DFT results

DFT (LDA) run on Mn2CoNi in P4/mmm finished: DOS within ~0.2 eV of EF = 1.216 states/eV per atom, mean Fermi velocity ⟨vF⟩ = 2.328 10⁵ m/s, spin polarization near EF = 27.60 %, max. atomic spin moment ms = 2.804 Bohr magnetons
DFT-PBEsol run on Au3Cd2 in C2/m, #12, under uniaxial strain of +1% in the [010] direction, other dimensions fixed finished: DOS within ~0.2 eV of EF = 0.270 states/eV per atom, strain energy = 0.615 meV/atom, stress along the uniaxial loading direction (positive for tension) = 1.462 GPa
optB88-vdW run on HfNbN2 in P-6m2, #187, same cell size and shape as TiNbN2 finished: DOS within ~0.2 eV of EF = 0.361 states/eV per atom, mean Fermi velocity ⟨vF⟩ = 3.666 10⁵ m/s
DFT (LDA) run on VFeCoGe in F-43m, #216 finished: DOS within ~0.2 eV of EF = 0.632 states/eV per atom, mean Fermi velocity ⟨vF⟩ = 1.753 10⁵ m/s, spin polarization near EF = 73.35 %, max. atomic spin moment ms = 0.995 Bohr magnetons
DFT (LDA) run on InSb in Pmmn (remark: doubtful) finished: DOS within ~0.2 eV of EF = 0.369 states/eV per atom, mean Fermi velocity ⟨vF⟩ = 12.27 10⁵ m/s, relative energy vs. the sphalerite-type polymorph = 94.24 meV/atom
DFT-PBE run on δ-Al3Ni2 finished: DOS within ~0.2 eV of EF = 0.266 states/eV per atom
DFT-PBEsol run on Nb2V2CN3 in Imm2, #44, -3% uniaxial strain parallel to [001] finished: DOS within ~0.2 eV of EF = 0.471 states/eV per atom, strain energy = 12.93 meV/atom, stress along the uniaxial loading direction (positive for tension) = -14.08 GPa
DFT-PBE run on TiAu2 in I4/mmm, #139, biaxial ε∥ = +1.6%, (001) plane finished: DOS within ~0.2 eV of EF = 0.576 states/eV per atom, mean Fermi velocity ⟨vF⟩ = 2.086 10⁵ m/s, spin polarization near EF = 40.99 %, max. atomic spin moment ms = 0.244 Bohr magnetons, strain energy = 6.316 meV/atom, ⟨σ∥⟩ (tension positive) = 3.551 GPa
DFT-PBE run on Sr2MnCoO6 in Fm-3m finished: DOS within ~0.2 eV of EF = 0.753 states/eV per atom, spin polarization near EF = -15.34 %, max. atomic spin moment ms = 2.758 Bohr magnetons
SCAN run on cubic SrRuO3 in Pm-3m finished: DOS within ~0.2 eV of EF = 0.233 states/eV per atom, spin polarization near EF = -79.58 %
DFT (LDA) run on 1T-TiSe2 finished: DOS within ~0.2 eV of EF = 0.322 states/eV per atom, mean Fermi velocity ⟨vF⟩ = 4.530 10⁵ m/s, modulus of rigidity (Hill average) = 33.30 GPa, polycrystalline Young's modulus (Hill) = 82.41 GPa, C11 = 132.5 GPa, C12 = 31.59 GPa; vs experimental value: C11 120 GPa (trigonal, single crystal, inelastic neutron scattering), C12 42 GPa
PBEsol+SOC run on ReSnS4, sheet finished: DOS within ~0.2 eV of EF = 0.648 states/eV per atom
DFT-PBE run on Ta3WVC5 in R3m, #160 finished: DOS within ~0.2 eV of EF = 0.421 states/eV per atom
r2SCAN+rVV10 run on Be2HfCo in Fm-3m finished: DOS within ~0.2 eV of EF = 0.420 states/eV per atom, mean Fermi velocity ⟨vF⟩ = 4.601 10⁵ m/s
DFT-PBEsol run on KTiHf2O6 in Fm-3m, #225 finished: DOS within ~0.2 eV of EF = 0.411 states/eV per atom, spin polarization near EF = 96.98 %, max. atomic spin moment ms = 1.207 Bohr magnetons
RPBE run on Zr4TiN5 in R-3m, #166, biaxial ε∥ = -0.5%, (0001) plane finished: DOS within ~0.2 eV of EF = 0.343 states/eV per atom
DFT-r2SCAN run on Ti3Pb in P63/mmc, +3.6% biaxial strain in the (0001) plane, other dimensions held finished: DOS within ~0.2 eV of EF = 1.207 states/eV per atom, strain energy = 33.75 meV/atom, ⟨σ∥⟩ (tension positive) = 7.814 GPa
DFT-PBE run on Ta3WMo3 in R3m, #160 (remark: doubtful: the k-mesh, or the interpolation on it, may be too coarse) finished: DOS within ~0.2 eV of EF = 0.485 states/eV per atom
DFT (LDA) run on SnReSe4 in P-3m1, #164, under an applied pressure of 1.5 GPa finished: DOS within ~0.2 eV of EF = 0.509 states/eV per atom, spin polarization near EF = 39.12 %, max. atomic spin moment ms = 0.805 Bohr magnetons
DFT-PBEsol run on CaAgGaSb2 in P3m1, +1% biaxial strain in the (10-10) plane finished: DOS within ~0.2 eV of EF = 0.285 states/eV per atom, strain energy = 0.652 meV/atom, ⟨σ∥⟩ (tension positive) = 0.495 GPa
DFT-PBE run on LiCaGa2 in F-43m, #216 finished: DOS within ~0.2 eV of EF = 0.506 states/eV per atom, mean Fermi velocity ⟨vF⟩ = 5.643 10⁵ m/s
AM05 run on CuRu in Pm-3m finished: DOS within ~0.2 eV of EF = 1.180 states/eV per atom, mean Fermi velocity ⟨vF⟩ = 3.950 10⁵ m/s
DFT-PBE run on LaPt3B in P6/mmm, #191, biaxial ε∥ = -0.8%, (0001) plane finished: DOS within ~0.2 eV of EF = 0.399 states/eV per atom, strain energy = 1.086 meV/atom, ⟨σ∥⟩ (tension positive) = -2.063 GPa
rev-vdW-DF2 run on InGaSe2 in I4cm, #108 finished: DOS within ~0.2 eV of EF = 0.130 states/eV per atom, energy per atom referenced to the P3m1 structure = 0.25 meV/atom